{"formula": "HgZnS2", "sg": "P3m1", "case": "(11-20) surface, 5.9 Å film", "xc": "HSEsol", "electron affinity χ [eV]": 3.86}
{"formula": "Rb2BrI", "sg": "P4/mmm", "case": "(110) surface, 10.6 Å film", "xc": "PBE+D4", "electron affinity χ [eV]": 1.60}
{"formula": "RbKCl₂", "sg": "#123", "case": "(110) slab, 19.7 Å film", "xc": "GGA-PBE", "electron affinity χ [eV]": 1.29}
{"formula": "MoTe₂", "case": "two-dimensional (2D) nanosheet", "xc": "GGA-PBE", "electron affinity χ [eV]": 3.72}
{"formula": "Al₂SeS", "sg": "#160", "case": "two-dimensional (2D) nanosheet, 1 layer", "xc": "LDA", "electron affinity χ [eV]": 4.24}
{"formula": "InAlPAs", "sg": "#156", "case": "(112̄0) slab, 10.3 Å film", "xc": "revPBE", "electron affinity χ [eV]": 3.81}
{"formula": "BP", "case": "thin (101̄0)-oriented layer, about 8 Å thick", "xc": "GGA-PBEsol", "electron affinity χ [eV]": 4.51}
{"formula": "PAsO₄", "case": "F_O (site 1 of 3) in a sheet, 1 in 16", "xc": "revPBE+D3(BJ)", "remark": "doubtful", "electron affinity χ [eV]": 4.18}
{"formula": "wurtzite GaN", "sg": "P63mc", "case": "(10-10) surface, 11.2 Å film", "xc": "GGA-PBE", "electron affinity χ [eV]": 4.19, "experiment": "electron affinity = 4.06 eV ((10-10) face, scanning tunnelling spectroscopy in vacuum)"}
{"formula": "Cd5Se2Te3", "sg": "Cm", "case": "(010) surface, 4.6 Å film", "xc": "HSE", "electron affinity χ [eV]": 3.37}
{"formula": "GaAl₂As₂Sb", "sg": "#156", "case": "(112̄0) slab, 4.1 Å film", "xc": "HSE", "electron affinity χ [eV]": 3.44}
{"formula": "GeBiSbSe₄", "sg": "#160", "case": "two-dimensional (2D) nanosheet, 1 layer", "xc": "rev-vdW-DF2", "remark": "doubtful", "electron affinity χ [eV]": 5.08}
{"formula": "ScGaAl₂N₄", "sg": "#99", "case": "(110) slab, 4.3 Å film", "xc": "r²SCAN", "electron affinity χ [eV]": 2.91}
{"formula": "In₂Ga₃P₅", "sg": "#44", "case": "(100) slab, 6.0 Å film", "xc": "PBE0@PBE", "electron affinity χ [eV]": 4.21}
{"formula": "GeSi₂", "sg": "#12", "case": "(100) slab, 11.7 Å film, hydrogen-capped", "xc": "GGA-PBEsol", "electron affinity χ [eV]": 3.67}
{"formula": "γ-InSe", "sg": "#160", "case": "two-dimensional (2D) nanosheet, 1 layer", "xc": "PBE+D3", "electron affinity χ [eV]": 4.36, "experiment": "InSe (layered, R3m): electron affinity = 4.45 eV (few layers)"}
{"formula": "InTe", "sg": "#160", "case": "two-dimensional (2D) nanosheet, 2 layers", "xc": "LDA", "remark": "doubtful", "electron affinity χ [eV]": 4.20}
{"formula": "GaBN₂", "sg": "#160", "case": "(112̄0) slab, 8.6 Å film", "xc": "GGA-PBEsol", "electron affinity χ [eV]": 3.22}
{"formula": "monoclinic ZrO₂", "sg": "#14", "case": "(001) slab, 7.8 Å film", "xc": "PBE0@PBE", "electron affinity χ [eV]": 2.20, "experiment": "ZrO2 (phase not stated): electron affinity = 2.4 eV"}
{"formula": "rhombohedral In₂O₃", "case": "(0001) slab, 9.7 Å film", "xc": "r²SCAN", "electron affinity χ [eV]": 4.60, "experiment": "In2O3 (Ia-3): electron affinity = 4.5 eV"}
{"formula": "SnGe₂", "sg": "#156", "case": "(112̄0) slab, 8.5 Å film, hydrogen-capped", "xc": "GGA-PBEsol", "electron affinity χ [eV]": 3.76}
{"formula": "In₂GaAlN₄", "sg": "#156", "case": "(112̄0) slab, 5.1 Å film", "xc": "HSE06@PBE", "electron affinity χ [eV]": 4.50}
{"formula": "Hg₃SSeTe", "sg": "#156", "case": "(112̄0) slab, 8.9 Å film", "xc": "HSE", "electron affinity χ [eV]": 4.44}
{"formula": "CdBiS₂Br", "sg": "#12", "case": "(110) slab, 7.8 Å film", "xc": "LDA", "electron affinity χ [eV]": 4.52}